Computed values

Calculations on monoclinic Nb$_{8}$B$_{8}$O$_{31}$S [Cm] with r2SCANh yield a magnetic moment of 0.00 μB/atom.
With QSGW with the vertex, we obtain for trigonal gallium monotelluride (GaTe) [P$\bar{3}$m1] a fundamental gap from vertex-corrected quasiparticle self-consistent GW of 1.68 eV and a minimum direct band gap from QSGW with vertex corrections of 1.75 eV. As measured, GaTe (C2/m) has a band gap of 1.69 eV (298 K). As measured, GaTe (P63/mmc) has a smallest direct gap of 1.45 eV (film, optical transmission).
Calculations on trigonal La$_{3}$Ga$_{2}$Se$_{7}$ [P3] with r2SCAN+rVV10 yield a crystal density of 5.86 g/cm³, an E$_{compound}$ − E$_{competing}$ phases of 0 meV/atom and an atomisation energy per atom of 4.87 eV/atom.
With r2SCAN+rVV10, we obtain for the (131) face of monoclinic Na$_{2}$HfTe$_{3}$ [C2/m] (slab: large) a CO adsorption energy E$_{ads}$ from the exchange-correlation functional used in this trial of -0.96 eV, a H$_{2}$O adsorption energy E$_{ads}$ from the exchange-correlation functional used in this trial of -1.01 eV and an E$_{ads}$(CO) − E$_{ads}$(H$_{2}$O) with this run's functional of 0.05 eV.
Calculations on orthorhombic BaCu$_{2}$GeSe$_{2}$S$_{2}$ [Ama2] with r2SCAN meta-GGA yield a cell volume per atom of 23.7 Å3/atom.
Calculations on the (11$\bar{2}$1) face of hexagonal Pt$_{2}$Ge [P6$_{3}$/mmc] with r2SCAN meta-GGA yield a workfunction of 5.06 eV.
With HSE06 hybrid DFT, we obtain for monoclinic Ba$_{2}$Mg$_{3}$F$_{10}$ [C2/m] a calculated band-gap energy of 9.48 eV.
With r2SCAN meta-GGA, we obtain for tetragonal Mn$_{4}$NiBi$_{4}$ [P4/mcc] a cell volume per atom of 27.6 Å3/atom.
Calculations on orthorhombic K$_{2}$Zn$_{2}$ZrS$_{5}$ [Cmcm] with r2SCAN meta-GGA yield a formation enthalpy of -1.42 eV/atom.
Calculations on the (001) face of tetragonal MgPt$_{2}$Al$_{2}$ [I4/mmm] with DFT (PBEsol) yield a surface energy γ of 1.49 J m-2.
Calculations on the (0001) face of rhombohedral Be$_{4}$GeSi$_{2}$BC$_{3}$N [R3m] with r2SCAN meta-GGA yield a surface energy γ of 1.46 J m-2.
With r2SCAN meta-GGA, we obtain for the (101) face of orthorhombic Hg$_{3}$CdIn$_{2}$O$_{4}$(BO$_{3}$)$_{2}$ [Pbam] a surface energy γ of 0.64 J m-2.
Calculations on orthorhombic TiInB [Cmcm] with r2SCAN meta-GGA yield a formation enthalpy of -0.53 eV/atom.
With r2SCAN meta-GGA, we obtain for orthorhombic lithium tetrasilicate (Li$_{2}$Si$_{4}$O$_{9}$) [Ccc2] a cell volume per atom of 12.2 Å3/atom.
With r2SCAN+rVV10, we obtain for tetragonal Na$_{3}$Ba$_{4}$CuTe$_{4}$F$_{4}$ [P$\bar{4}$2m] a formation enthalpy of -2.41 eV/atom.
With r2SCAN meta-GGA, we obtain for monoclinic Ca$_{2}$Pt(OH)$_{2}$S$_{2}$ [C2/m] an E$_{compound}$ − E$_{competing}$ phases of 59 meV/atom.
With r2SCAN+rVV10, we obtain for triclinic Na$_{7}$CuSi$_{8}$O$_{8}$N$_{8}$ [P1] a bulk modulus of 109 GPa.
Calculations on orthorhombic ordered Ga$_{0.75}$Al$_{0.25}$N [Cmc2$_{1}$] with r2SCAN+rVV10 yield a magnetic moment of 0.00 μB/atom.
Calculations on the (110) face of orthorhombic Gd$_{2}$ThSiO$_{4}$N$_{2}$ [Cmc2$_{1}$] with r2SCAN meta-GGA yield an ionization energy of 3.60 eV.
Calculations on the (0001) face of trigonal CoPt$_{2}$ [P$\bar{3}$m1] with r2SCAN meta-GGA yield a surface energy γ of 0.99 J m-2.
Calculations on the (113) face of tetragonal CaCoGa$_{5}$ [P4/mmm] (no spin) with r2SCAN meta-GGA yield a surface energy γ of 0.99 J m-2.
With r2SCAN+rVV10, we obtain for monoclinic IrSiS [P2$_{1}$/c] a magnetic moment of 0.00 μB/atom.
With r2SCAN meta-GGA, we obtain for orthorhombic WMoGa$_{2}$B$_{2}$ [Pmmn] a cell volume per atom of 11.6 Å3/atom.
With rev-vdW-DF2, we obtain for Lu2Mg2Rh3Te8 [R-3m] a crystal density of 7.44 g/cm³, an E$_{compound}$ − E$_{competing}$ phases of 88 meV/atom and a D(E$_{F}$) of 0.23 per eV per atom.
Calculations on ScMoO4 [Pbcn] with a search for hops corrected in HSE06 (with a learned potential, which alone relaxed some or all structures) yield a HSE06 3D percolation barrier for interstitial H migration of 1.02 eV.
Calculations on monoclinic NaLa$_{7}$Bi$_{7}$IO$_{32}$ [P2] with r2SCAN meta-GGA yield a calculated band-gap energy of 1.28 eV.
With r2SCAN+rVV10, we obtain for the (100) surface of RbCaCl3 [Pnma] a surface energy γ of 0.39 J m-2.
Calculations on orthorhombic YRh$_{3}$O$_{6}$ [P2$_{1}$2$_{1}$2$_{1}$] with r2SCAN meta-GGA yield a shear modulus μ of 78 GPa and a Young's modulus of 207 GPa.
Calculations on rhombohedral Sr$_{7}$Nb$_{2}$O$_{12}$ [R32] with r2SCAN meta-GGA yield a formation enthalpy of -3.13 eV/atom.
Calculations on hexagonal Nb$_{14}$CoB$_{30}$ [P6/mmm] with r2SCAN meta-GGA yield a shear modulus μ of 210 GPa and a Young's modulus of 507 GPa.
With r2SCAN+rVV10, we obtain for tetragonal MgIn$_{2}$SnN$_{4}$ [I$\bar{4}$] a crystal density of 6.08 g/cm³, an E$_{compound}$ − E$_{competing}$ phases of 18 meV/atom and an atomisation energy per atom of 4.04 eV/atom.
With r2SCAN meta-GGA, we obtain for the (111) face of orthorhombic Sc$_{2}$Ta$_{3}$Ge$_{4}$ [Pnma] a workfunction of 4.21 eV.